[PET-OMat-S (machine-learned potential)] Al3P2As in C222, +1.6% (001) biaxial strain: volume = 22.1 Å³ per atom
[GGA-PBEsol] LiCuSb in P63mc: volume = 17.5 Å³ per atom
[PBE+D3(BJ)] P-gold(I) bromide, uniaxial [100] strain of +1%: volume = 27.3 Å³ per atom [lab value: unstrained AuBr (P42/ncm): volume 28.02 Å³/atom (diffraction)]
[GGA-PBEsol] Ti3Co3Ge2Si in P-6, at p = 4 GPa: volume = 12.8 Å³ per atom
[r²SCAN] CuSnAlAs2 in Pmmm: volume = 22.5 Å³ per atom
[PET-OMat-S (machine-learned potential)] Ga3AlN2AsP in Cm, -1.5% biaxial strain in the (010) plane: volume = 15.9 Å³ per atom
[GGA-PBEsol] Sr2TiSnO6 in I4/m: volume = 12.5 Å³ per atom
[GGA-PBE] LaBiAl2O6 in I-42m: volume = 11.2 Å³ per atom
[PBE+D3(BJ)] MoReS4 in R3m: volume = 17.1 Å³ per atom
[PET-OMat-S+D3(BJ) (machine-learned potential)] ε-GaTe in P-6m2: volume = 29.8 Å³ per atom [lab value: GaTe (C2/m): volume 29.94 Å³/atom (diffraction)]
[rigid-ion Morse (force field)] BaSrTi2O6 in P4mm, +1.2% uniaxial strain along [100]: volume = 12.5 Å³ per atom
[PBE+D3] Ag2In in Pmm2, +2.4% (100) biaxial strain: volume = 19.8 Å³ per atom
[SevenNet-l3i5 (machine-learned potential)] MgZnAl4O8 in F-43m, +2.25% biaxial strain in the (001) plane: volume = 9.9 Å³ per atom
[MACE-MPA-0 (machine-learned potential)] LaTiNO2 in Pmma: volume = 12.5 Å³ per atom
[LDA] In3Sb2As in I-4m2: volume = 31.1 Å³ per atom
[GGA-PBEsol] MgCdZn2O4 in P3m1: volume = 12.9 Å³ per atom
[GGA-PBEsol] PbBi5 in P-62m, at p = 4.5 GPa: volume = 28.1 Å³ per atom
[GGA-PBEsol] Mo2RuN3 in P-6m2: volume = 9.9 Å³ per atom
[PBEsol+D3(BJ)] cesium sulfide (Cs2S) in P63/mmc: volume = 33.7 Å³ per atom [lab value: Cs2S (Pnma): volume 39.93 Å³/atom (diffraction)]
[EAM (force field)] FePt3Pd2 in Pmmm: volume = 14.2 Å³ per atom
[GGA-PBE] GdCo4B4 in P42/nmc, uniaxial [110] strain of +1.2%: volume = 9.9 Å³ per atom
[GGA-PBEsol] MgScS2I in I-4m2: volume = 26.2 Å³ per atom
[GGA-PBE] cubic Ag2O in Pn-3m, -1.6% biaxial strain in the (001) plane: volume = 18.6 Å³ per atom [lab value: unstrained Ag2O (Pn-3m): volume 17.50 Å³/atom (diffraction)]
[PET-OMat-S (machine-learned potential)] Cd5SSe2Te2 in R3m, -4.5% biaxial strain in the (0001) plane: volume = 29.9 Å³ per atom
[LDA] cinnabar mercury telluride: volume = 28.8 Å³ per atom [lab value: HgTe (F-43m): volume 33.50 Å³/atom (diffraction)]
[LDA] In2Ga3AlP6 in Cm, at p = 9 GPa: volume = 17.8 Å³ per atom
[GGA-PBEsol] WVSe4 in P21/c, in the ferromagnetic phase: volume = 18.8 Å³ per atom
[GFN1-xTB (tight binding)] Ga2Al2SbAs3 in Cm: volume = 23.9 Å³ per atom
[EAM (force field)] TaTi2Al6 in C222: volume = 17.7 Å³ per atom
[GGA-PBEsol] PbZrS2F2 in P4mm: volume = 16.8 Å³ per atom
[LDA] CuAlI3Br in Cm, at p = 0.5 GPa: volume = 27.8 Å³ per atom
[GGA-PBEsol] Zn4SSe3 in Cm, Cm ordering, 46% unlike pairs (remark: doubtful: it relaxed to a cell whose proportions differ from the given one's by over 8%): volume = 21.5 Å³ per atom